compound; symmetry; method; calculated energy gap [eV]; experimental value
ZnAlSbTe; R3m; HSE06 hybrid DFT; 2.01; -
Cr2O6Pd; Pnnm, No. 58; r2SCAN meta-GGA; 0.60; -
Cr5O16P4; P-1, No. 2; HSE06 hybrid DFT; 2.88; -
Ba3Hf2O7; I4/mmm, No. 139; HSE06 hybrid DFT; 5.19; -
BaCaSn; Pnma, No. 62; HSE06 hybrid DFT; 0.63; -
β-caesium sulphate; -; HSE06 hybrid DFT; 7.02; -
H2S5; C2/c; DD-RSH-CAM; 4.75; -
CaI3Li; R-3, No. 148; HSE06 hybrid DFT; 4.86; -
Ba5Nb4O15; P-3m1; HSE06 hybrid DFT; 4.14; optical gap = 3.91 eV (at an unstated temperature, from the onset of diffuse reflectance, on a powder)
Bi2Ge2Se5; P-3m1, No. 164; HSE06 hybrid DFT; 0.62; -
BiInTe; P21/m; HSE06 hybrid DFT; 0.74; -
half-Heusler PdSbSc; -; HSE06 hybrid DFT; 0.47; band gap = 0.23 eV